{"formula": "orthorhombic IrTi2Sc2B5", "sg": "No. 63", "xc": "r2SCAN", "remark": "the magnetic order is undecided", "site magnetic moment (max.) [Bohr magnetons]": 0.32, "magnetization [T]": 0.06, "abs((N_↑ − N_↓)/(N_↑ + N_↓)) at EF [%]": 46, "energy by which FM order is favored over the best competing order [meV per magnetic atom]": 0.0}
{"formula": "FeUN2Br2", "sg": "Cmcm", "xc": "r²SCAN+rVV10", "remark": "the magnetic order is undecided", "site magnetic moment (max.) [Bohr magnetons]": 2.78, "magnetization [T]": 0.00, "abs((N_↑ − N_↓)/(N_↑ + N_↓)) at EF [%]": 0.0, "energy by which FM order is favored over the best competing order [meV per magnetic atom]": -2}
{"formula": "orthorhombic CoNaN", "sg": "No. 63", "xc": "r2SCAN", "site magnetic moment (max.) [Bohr magnetons]": 1.83, "magnetization [T]": 0.00, "energy by which FM order is favored over the best competing order [meV per magnetic atom]": -179.3}
{"formula": "Y5Re2O12", "sg": "C2/m", "xc": "PBE", "site magnetic moment (max.) [Bohr magnetons]": 0.18, "magnetization [T]": 0.00, "energy by which FM order is favored over the best competing order [meV per magnetic atom]": -9}
{"formula": "tetragonal CaAgF4", "sg": "No. 140", "xc": "r2SCAN", "site magnetic moment (max.) [Bohr magnetons]": 0.58, "magnetization [T]": 0.00, "energy by which FM order is favored over the best competing order [meV per magnetic atom]": -4}
{"formula": "TlFeF4", "sg": "Ama2", "xc": "PBE", "site magnetic moment (max.) [Bohr magnetons]": 3.70, "magnetization [T]": 0.00, "energy by which FM order is favored over the best competing order [meV per magnetic atom]": -79}
{"formula": "rhombohedral Cr3Sc3S7", "sg": "No. 146", "xc": "r2SCAN", "site magnetic moment (max.) [Bohr magnetons]": 3.46, "magnetization [T]": 0.57, "abs((N_↑ − N_↓)/(N_↑ + N_↓)) at EF [%]": 46, "energy by which FM order is favored over the best competing order [meV per magnetic atom]": 44}
{"formula": "CrVTeBr3", "sg": "Ima2", "xc": "r²SCAN+U+rVV10", "remark": "the magnetic order is undecided", "site magnetic moment (max.) [Bohr magnetons]": 3.24, "magnetization [T]": 0.00, "energy by which FM order is favored over the best competing order [meV per magnetic atom]": -1}
{"formula": "orthorhombic MnHfSi", "sg": "No. 62", "xc": "r2SCAN", "site magnetic moment (max.) [Bohr magnetons]": 3.05, "magnetization [T]": 0.00, "abs((N_↑ − N_↓)/(N_↑ + N_↓)) at EF [%]": 0.0, "energy by which FM order is favored over the best competing order [meV per magnetic atom]": -64}
{"formula": "AgUF6", "sg": "P42/mcm", "xc": "r²SCAN+U", "remark": "the magnetic order is undecided", "site magnetic moment (max.) [Bohr magnetons]": 0.89, "magnetization [T]": 0.00, "energy by which FM order is favored over the best competing order [meV per magnetic atom]": 0.0}
{"formula": "cubic Fe3GeH", "sg": "No. 221", "xc": "PBE", "site magnetic moment (max.) [Bohr magnetons]": 1.66, "magnetization [T]": 1.27, "abs((N_↑ − N_↓)/(N_↑ + N_↓)) at EF [%]": 76, "energy by which FM order is favored over the best competing order [meV per magnetic atom]": 22}
{"formula": "orthorhombic GdBO3", "sg": "No. 19", "observed": "GdBO3 (C2/c): saturation moment per atom = 1.32 μB (powder, 2 K, magnetisation saturated in 9 T)", "xc": "PBE", "site magnetic moment (max.) [Bohr magnetons]": 6.79, "magnetization [T]": 0.00, "energy by which FM order is favored over the best competing order [meV per magnetic atom]": -4}
{"formula": "orthorhombic CsFe2P2O8", "sg": "No. 26", "xc": "r2SCAN", "remark": "the magnetic order is undecided", "site magnetic moment (max.) [Bohr magnetons]": 3.55, "magnetization [T]": 0.00, "abs((N_↑ − N_↓)/(N_↑ + N_↓)) at EF [%]": 6, "energy by which FM order is favored over the best competing order [meV per magnetic atom]": -15}
{"formula": "orthorhombic TcTi2O6", "sg": "No. 44", "xc": "r²SCAN+U", "site magnetic moment (max.) [Bohr magnetons]": 1.55, "magnetization [T]": 0.00, "energy by which FM order is favored over the best competing order [meV per magnetic atom]": -79}
{"formula": "Mn2IrBe3", "sg": "P63/mmc", "xc": "r2SCAN", "site magnetic moment (max.) [Bohr magnetons]": 3.60, "magnetization [T]": 0.00, "abs((N_↑ − N_↓)/(N_↑ + N_↓)) at EF [%]": 0.0, "energy by which FM order is favored over the best competing order [meV per magnetic atom]": -253.1}
{"formula": "tetragonal Co2CsSe2", "sg": "No. 139", "observed": "ordered moment = 0.52 μB (single crystal, for Co, SQUID-VSM magnetisation)", "xc": "PBEsol", "remark": "the magnetic order is undecided", "site magnetic moment (max.) [Bohr magnetons]": 0.75, "magnetization [T]": 0.19, "abs((N_↑ − N_↓)/(N_↑ + N_↓)) at EF [%]": 41, "energy by which FM order is favored over the best competing order [meV per magnetic atom]": 3}
{"formula": "orthorhombic RhFe3B2", "sg": "No. 42", "xc": "r2SCAN", "site magnetic moment (max.) [Bohr magnetons]": 2.73, "magnetization [T]": 1.59, "abs((N_↑ − N_↓)/(N_↑ + N_↓)) at EF [%]": 50, "energy by which FM order is favored over the best competing order [meV per magnetic atom]": 99}
{"formula": "orthorhombic CuGdBaTe3", "sg": "No. 63", "xc": "r²SCAN+rVV10", "remark": "the magnetic order is undecided", "site magnetic moment (max.) [Bohr magnetons]": 7.01, "magnetization [T]": 0.00, "energy by which FM order is favored over the best competing order [meV per magnetic atom]": -1}
{"formula": "triclinic V4Ni2O13", "sg": "No. 2", "xc": "r²SCAN+U", "remark": "the magnetic order is undecided", "site magnetic moment (max.) [Bohr magnetons]": 1.13, "magnetization [T]": 0.09, "energy by which FM order is favored over the best competing order [meV per magnetic atom]": 0.1}
{"formula": "monoclinic FeSO4F", "sg": "No. 15", "observed": "ordered moment = 4.32 μB (for Fe, 2 K, neutron powder diffraction)", "xc": "r²SCAN+U+rVV10", "site magnetic moment (max.) [Bohr magnetons]": 4.03, "magnetization [T]": 0.00, "energy by which FM order is favored over the best competing order [meV per magnetic atom]": -57.1}
{"formula": "cubic ThMnN3", "sg": "No. 221", "xc": "r2SCAN", "site magnetic moment (max.) [Bohr magnetons]": 2.16, "abs((N_↑ − N_↓)/(N_↑ + N_↓)) at EF [%]": 0.0}
{"formula": "CaFeC2", "sg": "Amm2", "xc": "r2SCAN", "site magnetic moment (max.) [Bohr magnetons]": 2.30, "magnetization [T]": 0.00, "energy by which FM order is favored over the best competing order [meV per magnetic atom]": -15.5}
{"formula": "orthorhombic RhCoNb2B2", "sg": "No. 26", "xc": "r2SCAN", "site magnetic moment (max.) [Bohr magnetons]": 0.95, "magnetization [T]": 0.00, "abs((N_↑ − N_↓)/(N_↑ + N_↓)) at EF [%]": 0.0, "energy by which FM order is favored over the best competing order [meV per magnetic atom]": -17}
{"formula": "triclinic MoCsF6", "sg": "No. 2", "xc": "r²SCAN+U", "remark": "the magnetic order is undecided", "site magnetic moment (max.) [Bohr magnetons]": 0.53, "magnetization [T]": 0.08, "energy by which FM order is favored over the best competing order [meV per magnetic atom]": 0.0}
{"formula": "cubic Mn6CdO8", "sg": "No. 225", "xc": "r2SCAN", "site magnetic moment (max.) [Bohr magnetons]": 3.99, "magnetization [T]": 0.66, "abs((N_↑ − N_↓)/(N_↑ + N_↓)) at EF [%]": 35, "energy by which FM order is favored over the best competing order [meV per magnetic atom]": -50}
{"formula": "CsRbCr2Cl6", "sg": "P21", "xc": "r2SCAN", "site magnetic moment (max.) [Bohr magnetons]": 3.40, "magnetization [T]": 0.00, "energy by which FM order is favored over the best competing order [meV per magnetic atom]": -5}
{"formula": "hexagonal GaPdMn", "sg": "No. 194", "xc": "r2SCAN", "site magnetic moment (max.) [Bohr magnetons]": 4.13, "magnetization [T]": 1.05, "abs((N_↑ − N_↓)/(N_↑ + N_↓)) at EF [%]": 5, "energy by which FM order is favored over the best competing order [meV per magnetic atom]": 50}
{"formula": "rhombohedral Tc2BiNaO6", "sg": "No. 146", "xc": "r²SCAN+rVV10", "site magnetic moment (max.) [Bohr magnetons]": 1.54, "magnetization [T]": 0.00, "energy by which FM order is favored over the best competing order [meV per magnetic atom]": -218}
{"formula": "CdI2-type TiBr2", "xc": "rev-vdW-DF2", "site magnetic moment (max.) [Bohr magnetons]": 1.27, "magnetization [T]": 0.00, "abs((N_↑ − N_↓)/(N_↑ + N_↓)) at EF [%]": 0.0, "energy by which FM order is favored over the best competing order [meV per magnetic atom]": -73}
{"formula": "rhombohedral VEuN2", "sg": "No. 166", "xc": "PBE", "site magnetic moment (max.) [Bohr magnetons]": 6.27, "magnetization [T]": 1.49, "abs((N_↑ − N_↓)/(N_↑ + N_↓)) at EF [%]": 20}
{"formula": "La2CoMnO6", "sg": "R-3", "observed": "La2CoMnO6 (P21/c): saturation moment per atom = 0.568 μB (powder, 5 K, vibrating-sample magnetometry at 5 T)", "xc": "r²SCAN+U", "site magnetic moment (max.) [Bohr magnetons]": 2.76, "magnetization [T]": 0.59}
{"formula": "tetragonal Fe2K2GeAs4", "sg": "No. 132", "xc": "r2SCAN", "site magnetic moment (max.) [Bohr magnetons]": 3.18, "magnetization [T]": 0.00, "energy by which FM order is favored over the best competing order [meV per magnetic atom]": -392}